## TiN
GGA-PBE results
B0: 279 GPa
measured: bulk modulus 292 GPa

## GaCr2C in P63/mmc
vdW-DF2 results
B0: 127 GPa
measured: bulk modulus 188 GPa (MAX phase)

## Ti3GeC2 MAX phase
B3LYP results
B0: 174 GPa
measured: bulk modulus 169 GPa (sound velocities)

## dwornikite (NiSO4·H2O)
r2SCAN+U, Reuss's bound at 300 K results
B0: 60 GPa
measured: bulk modulus 60 GPa (monoclinic kieserite type (alpha), high-pressure crystallography)

## FeBaSi4O10 in P4/ncc
LAK, Reuss's bound, as under hydrostatic pressure results
B0: 84 GPa
measured: bulk modulus 62 GPa (gillespite I (tetragonal), single crystal, isothermal, static compression)

## In2MgS4 in Imma
revTPSS results
B0: 70 GPa

## MgO
PBEsol, Reuss's bound at 300 K, on the crystal relaxed again in that results
B0: 149 GPa
measured: bulk modulus 163 GPa (300 K, adiabatic)

## orthorhombic PbCsBr3 in Pnma
vdW-DF-cx results
B0: 17 GPa
measured: bulk modulus 17.5 GPa (orthorhombic perovskite, 300 K, high-pressure synchrotron powder XRD)

## C15 ZrCr2 in Fd-3m
GGA-PBEsol results
B0: 194 GPa
measured: bulk modulus 162 GPa (C15)

## hcp Cd in P63/mmc
r2SCAN+rVV10, Reuss's bound, as under hydrostatic pressure results
B0: 46 GPa
measured: bulk modulus 46.7 GPa (hcp)

## GaSb
HSE06+D3 results
B0: 61 GPa
measured: bulk modulus 56.3 GPa (zincblende)

## perovskite MgKF3 in Pm-3m
HSEsol results
B0: 78 GPa
measured: bulk modulus 71.2 GPa (cubic perovskite, high-pressure synchrotron powder x-ray diffraction)

## alpha-Cr2O3
BEEF-vdW results
B0: 197 GPa
measured: bulk modulus 234 GPa (eskolaite, single crystal, 298 K, adiabatic)

## monoclinic CaSi2O5
GGA-PBEsol results
B0: 170 GPa
measured: bulk modulus 178.2 GPa (titanite structure, A2/a, isothermal, high-pressure phase, K' fixed at 4, high-pressure X-ray diffraction)

## hashemite (CrBaO4)
r²SCAN results
B0: 54 GPa
measured: bulk modulus 53 GPa

## tellurobismuthite (Bi2Te3)
rev-vdW-DF2, Reuss's bound, as under hydrostatic pressure results
B0: 27 GPa
measured: bulk modulus 28.1 GPa (powder, equation-of-state fit below 3.2 GPa)